B2 TiRu (Pm-3m) was studied in DFT (LDA), where its density of states N(E) averaged over approximately EF ± 0.2 eV equals 0.262 states/eV per atom, its Fermi velocity averaged over the Fermi surface equals 7.491 10⁵ m/s, its Voigt–Reuss–Hill shear modulus equals 118.4 GPa, its polycrystalline Young's modulus (Hill) equals 306.6 GPa, its elastic stiffness c11 equals 470.1 GPa and its elastic stiffness c12 equals 138.4 GPa.
Within PBE+D3(BJ), WMoS₃Te (P3m1) (+0.8% (0001) biaxial strain) is found to have a ΔE vs. the undeformed cell of 1.766 meV atom⁻¹ and an average in-plane stress (tensile positive) of 1.989 GPa.
ordered ZnS₀.₆Se₀.₄ (R3m) (uniaxial strain ε = +2% along [1-100]) was studied in PET-MAD-S 1.6 (machine-learned potential), where its V/N equals 21 A^3/atom.
Within DFT-PBE, In₅AlSbPAs₄ (Pm) is found to have a crystal density of 5.023 g/cc, an avg. NN distance rNN of 2.615 Å, a length of lattice vector a of 7.541 Å, a b-axis lattice constant of 4.330 Å, a c-axis length of 10.66 Å and a conventional unit-cell parameter β of 90.09 deg.
Within DFT-PBEsol, ordered PtGe₀.₅Si₀.₅ (P2₁/m) is found to have a density of states N(E) averaged over approximately EF ± 0.2 eV of 0.247 states/eV per atom.
PbFe₂TiO₆ (R3) (constrained to the BaFe₂TiO₆ lattice) was studied in TPSS, where its highest spin magnetic moment among all atomic sites equals 3.776 μ_B.
Within GFN1-xTB (tight binding), ZrSi₅C₆ (P3m1) is found to have an electron effective mass of 3.73 mₑ.
Experiment gives Ba2YNbO6 (Fm-3m) a band gap of 3.8 eV (powder, diffuse reflectance). Ba₂YNbO₆ (P4/mmm) (ordering with P4/mmm symmetry, 33% of pairs unlike) was studied in HSE06@PBE, where its theoretical band gap Eg equals 2.4 eV.